Computed values

pilsenite (Bi4Te3) in R-3m, #166, biaxially strained by -1.5% in the (0001) plane / LDA / cell volume per atom: 32.7 A^3/atom; vs expt.: unstrained Bi4Te3 (R-3m): volume 34.22 Å³/atom (diffraction)
Ge7Si3 in R3m, #160, -3% [11-20] uniaxial strain, lateral dimensions fixed / GGA-PBEsol / energy relative to the unstrained structure: 10.08 meV per atom / σ_uniaxial (tensile > 0): -4.986 GPa